formula, space group, system, theory, remark, result, experimental value
Ca8Te3SeH8, C2/m, -, N12, doubtful, electron effective mass 0.44 m_e, -
Mn3As, #63, -, DFT-r2SCAN, not the ground state, formation energy -0.2 eV/atom, -
Cd6S5Se, #21, -, DFT-PBEsol, -, electron effective mass 0.10 m_e, -
BeSrCaFeO6, F-43m, -, OFR2, -, volume 12 Å³/atom, -
MgCd2ZnSe4, #1, -, PET-OMAD-S+D3(BJ) (machine-learned potential), -, volume 25 Å³/atom, -
Li2HCl, R-3m, -, SCAN, -, volume 13 Å³/atom, -
boron antimonide, #136, sheared by +1.2% between the [110] and [001] axes, PBEsol+D3(BJ), -, hole mass (harmonic mean over directions) 0.290 m_e; energy relative to the unstrained cell 0.606 meV/atom; shear stress 0.876 GPa, -
Rb2LaReN4, #82, -, DFT-r2SCAN, -, formation energy -0.8 eV/atom, -
CaTiF6, Fm-3m, -, PBEsol+U, -, volume 18 Å³/atom, CaTiF6 (R-3m): volume = 16.99 Å³/atom (diffraction)
UCd2O5, C2/c, +1% biaxial strain in the (001) plane, PET-MAD-S 1.6 (machine-learned potential), -, volume 15 Å³/atom, -
ZrPtSSe3, #8, -, rev-vdW-DF2, -, volume 23 Å³/atom, -
AgIn2AsSe2, I-4m2, -, WC, -, formation energy -0.3 eV/atom, -
Hf2TaV3C4, #164, in the unit cell of Ti2TaV3C4, DFT-r2SCAN, -, magnetic moment 0.2 μB/atom, -
SnSbAs2, #160, -, DFT (LDA), -, formation energy 0.0 eV/atom, -
MnFe3Sn4, #146, -, PET-OMat-S (machine-learned potential), -, elastic constant C44 41.63 GPa; Poisson's ratio (Hill average) 0.376; longitudinal speed of sound in a polycrystal 4.151 km/s; transverse speed of sound in a polycrystal 1.853 km/s; elastic Debye temperature 243.3 K, -
Ti4CoAg8Al3, P4/mmm, at 8 GPa, DFT-PBEsol, doubtful, volume 15 Å³/atom, -
La2PdCuO6, R-3, +2% biaxial strain in the (0001) plane, DFT (LDA), -, density of states within about 0.2 eV of the Fermi level 0.555 states/eV per atom, -
La12Ga3Al, #123, -, HSE12+SOC, -, calculated band gap 0.0 eV, -
PdTlSe, #12, -, optB86b-vdW, doubtful: it includes the strain energy of another functional's geometry, formation energy -0.3 eV/atom, -
Nb2TaMo6, #12, -4.5% [100] uniaxial strain, r2SCAN-L, -, density of states within about 0.2 eV of the Fermi level 0.525 states/eV per atom, -
Ti6CrMn5, #65, -, DFT-r2SCAN, doubtful, density 6.013 g/cm³; mean distance to the nearest neighbour 2.607 Å; lattice constant a 4.306 Å; lattice constant b 12.91 Å; lattice constant c 6.098 Å; mean distance from the Mn site to its 8 nearest neighbours 2.641 Å, -
Cs2BaF4, #139, -, vdW-DF-cx, -, volume 27 Å³/atom, -
NiIn4, #229, -, DFT-HSE06, -, formation energy -0.1 eV/atom, -
CdSnCl6, #148, -, DFT-PBEsol, -, shear modulus (Hill average) 14.51 GPa; Young's modulus (Hill average) 36.62 GPa; elastic constant C11 39.77 GPa; elastic constant C12 11.78 GPa; elastic constant C13 19.94 GPa, -